Calculated properties

1. Cs1 O6 Ti2 Y1 (space group P4/mmm), at 10 GPa: DFT-PBE volume 12 Å³/atom
2. Cd3Hg2Te5 (space group R3m), at 1.5 GPa: Stillinger-Weber (force field) volume 33 Å³/atom
3. Ge4 Si1 Ta3 (space group P4̄3m): DFT-PBEsol density 7.530 g/cm³, mean distance to the nearest neighbour 2.445 Å, lattice constant a 5.748 Å, mean distance from the Ta site to its 4 nearest neighbours 2.521 Å
4. Br2 Cs2 F4 Zr1 (space group P4/mmm), uniaxial [001] strain of +2%, laterally clamped: DFT (LDA) (remark: doubtful: it includes the strain energy of another functional's geometry) energy relative to the unstrained cell 5.702 meV/atom
5. rutile titanium(IV) oxide (space group P4₂/mnm), biaxially strained by +1.5% in the (001) plane: DFT-PBE lowest optical phonon at the zone centre (negative if imaginary) -133.1 cm⁻¹
6. Cs2 Hf1 S3 (space group P2₁/m), -0.75% uniaxial strain parallel to [001]: GLLB-SC (remark: doubtful) hole mass (harmonic mean over directions) 0.995 m_e
7. K1 La1 O6 Ti2 (space group Pmm2): SevenNet-0 (machine-learned potential) (remark: without LO-TO splitting) top optical phonon 686 cm-1
8. ZnSnN₂ (zinc tin nitride) (space group R3̄m), constrained to the ZnGeN₂ lattice: DFT-PBE (remark: without LO-TO splitting) top optical phonon 656 cm-1
9. Hg2 Te3 Zn1 (space group C2), +1% uniaxial strain parallel to [001]: DFT-PBEsol longest distance from Hg to its first shell of neighbours 2.739 Å, mean transverse strain -0.357 %
10. InF₃ (indium trifluoride) (space group R3̄c), R32 phase prior to relaxation: DFT-PBEsol volume 15 Å³/atom; vs expt.: volume 15.19 Å³/atom (diffraction)
11. Al2PAs (space group P-4m2): GFN1-xTB (tight binding) volume 21 Å³/atom
12. In3 O6 Ti1 (space group R3), uniaxial [112̄0] strain of +3.6%, laterally clamped: DFT-PBEsol density of states within about 0.2 eV of the Fermi level 0.329 states/eV per atom, spin polarisation near the Fermi level 15.95 %, largest spin moment on one atom 0.110 μB, energy relative to the unstrained cell 12.67 meV/atom, uniaxial stress, positive in tension 8.684 GPa
13. VNbC2 (space group P4/mmm): PET-MAD-S 1.6 (machine-learned potential) elastic constant C44 111.1 GPa
14. Al4 Cu1 Mg1 O8 (space group F4̄3m): DFT-PBEsol (remark: doubtful) density of states within about 0.4 eV of the Fermi level 0.239 states/eV per atom, spin polarisation near the Fermi level -77.01 %
15. paratellurite (tellurium(IV) oxide), -1.2% uniaxial strain parallel to [110]: DFT-PBEsol static permittivity 26; vs expt.: unstrained TeO2 (P41212): static permittivity 23.4 (single crystal, 298 K)
16. ordered Cs₀.₈Rb₀.₂F (space group C2/m): DFT-r2SCAN computed band gap 6.0 eV
17. ordered Ge₀.₅Si₀.₅S₂ (space group I4̄), biaxially strained by +2% in the (001) plane: DFT-PBEsol strain normal to the (001) plane -2.176 %
18. Cd2 Mg1 S3 (space group P6₃mc), at 6 GPa: DFT-PBEsol volume 22 Å³/atom
19. B1 cadmium monosulfide: DFT-PBEsol bulk modulus 84 GPa; vs expt.: CdS (P63mc): bulk modulus 62 GPa
20. ordered Na₀.₅Li₀.₅Sn₂As₂ (space group P2/m), biaxially strained by -0.8% in the (001) plane: DFT-PBE volume 25 Å³/atom
21. Mn3 O6 S1 (space group R3̄): CHGNet 0.3.0 (machine-learned potential) (remark: not the ground state; without LO-TO splitting) top optical phonon 773 cm-1
22. S8 Ti5 (space group C2/m), biaxially strained by -1.2% in the (001) plane: DFT-PBE volume 18 Å³/atom
23. Co5 Fe8 Ni3 (space group P2/m), biaxially strained by -0.8% in the (001) plane: DFT-PBE density of states within about 0.4 eV of the Fermi level 0.976 states/eV per atom, spin polarisation near the Fermi level -67.11 %, largest spin moment on one atom 2.738 μB, energy relative to the unstrained cell 1.309 meV/atom, mean in-plane stress, positive in tension -1.887 GPa
24. Co1 Cu1 (space group Pm3̄m): rev-vdW-DF2 (remark: doubtful: it includes the strain energy of another functional's geometry) energy relative to the C2/m structure 132.8 meV/atom
25. B2 cobalt monoaluminide, at 2.5 GPa: BLYP (remark: doubtful) mean Fermi velocity 2.758 10⁵ m/s
26. Al1 As1 In2 Sb2 (space group P3m1): PBE+D3(BJ) volume 30 Å³/atom
27. MoS₂ (moly disulfide), atomically thin sheet: DFT-PBE (remark: without LO-TO splitting) top optical phonon 459 cm-1
28. As1 Br1 Cd2 (space group P3m1): optB88-vdW (remark: without LO-TO splitting) top optical phonon 197 cm-1
29. Al2 B3 Ga1 N6 (space group P3m1), [112̄0], [11̄00] shear strain component = +1.5%: DFT-r2SCAN mean distance to the nearest neighbour 1.654 Å, shortest distance from Al to its first shell of neighbours 1.799 Å, longest distance from Al to its first shell of neighbours 1.879 Å
30. simple cubic germanium: DFT-r2SCAN density of states within about 0.2 eV of the Fermi level 0.438 states/eV per atom
31. SrAlSnH (space group P3m1): PET-OMAD-S (machine-learned potential) energy of formation -0.5 eV/atom
32. As1 Li6 O8 P1 (space group P23): rSCAN hole mass (harmonic mean over directions) 1.954 m_e